First-principles data

When ZrGeO4 (Cmmm) (-3% biaxial strain in the (001) plane) is calculated with PBEsol, the volume per atom is 10.7 Å³ per atom. In the lab, unstrained ZrGeO4 (I41/a) shows a volume of 10.41 Å³/atom (diffraction).

We ran vdW-DF3-opt2 on SnSi2Ge (Cm) and found that its volume per atom is 24.2 Å³ per atom.

When Ag2Ba (P6/mmm) is calculated with SevenNet-0 (machine-learned potential), the volume per atom is 31.0 Å³ per atom. In experiments on Ag2Ba (Imma), the volume is 28.16 Å³/atom (diffraction).

When HfSn2 (Cmcm) is calculated with HSE06, the volume per atom is 22.6 Å³ per atom.

We ran BEEF-vdW on SnGe8Si3 (P3m1) and found that its volume per atom is 24.2 Å³ per atom.

We ran HSE06 on V2TiCN2 (Cm) and found that its volume per atom is 9.0 Å³ per atom.

When ZnBeTe2 (Pmn21) (-2.4% uniaxial strain along [001]) is calculated with PET-MAD-S 1.6+D3(BJ) (machine-learned potential), the volume per atom is 24.8 Å³ per atom.

We ran PBEsol on Zr2HfGeC4 (P3m1) and found that its volume per atom is 15.0 Å³ per atom.

We ran r2SCAN on Zr2TiPt3GeSi2 (Imm2) and found that its volume per atom is 18.5 Å³ per atom.

We ran PET-MAD-S 1.6 (machine-learned potential) on Ti3NbMoAl (I4/mmm) and found that its volume per atom is 16.6 Å³ per atom.

When B2NP (P-4m2) (at 6 GPa) is calculated with AM05, the volume per atom is 8.4 Å³ per atom.

We ran PET-MAD-S 1.6 (machine-learned potential) on Cs2SeF2Cl4 (I4/mmm) (+0.75% uniaxial strain along [110]) and found that its volume per atom is 28.8 Å³ per atom.